crystal & space group & case & expt. & theory & remark & net spin moment [μB/atom] \\
\hline
monoclinic PdRuCo₈ & P2/m & under biaxial strain of -3% in the (010) plane, other dimensions fixed & - & DFT-PBEsol & - & 1.19 \\
Sr2FeCoO6 & P4/mmm & - & SrFe0.5Co0.5O3 (alloy, Pm-3m): saturation moment per atom = 0.6 μB & LAK & - & 0.64 \\
hexagonal VSeTe & P6̄m2 & biaxial ε_∥ = -3.6%, (0001) plane & - & rev-vdW-DF2 & - & 0.30 \\
orthorhombic Mn₂PtGa & Pmmm & +2% strain applied along the [010] axis & - & TPSS & - & 0.00 \\
LiMnCO4 & Pnma & - & - & PBE+U & - & 0.00 \\
monoclinic MnSnTa₂O₈ & C2/m & biaxial ε_∥ = +2.4%, (100) plane & - & B3LYP & - & 0.42 \\
monoclinic iron phosphorus trisulfide & C2/m & - & - & DFT-r2SCAN & not the ground state & 0.00 \\
hexagonal MnRuAs & P6̄2m & at 6 gigapascals & MnRuAs (P-62m) at ambient pressure: saturation moment per atom = 1.32 μB (powder, saturation magnetization) & DFT-r2SCAN & - & 1.35 \\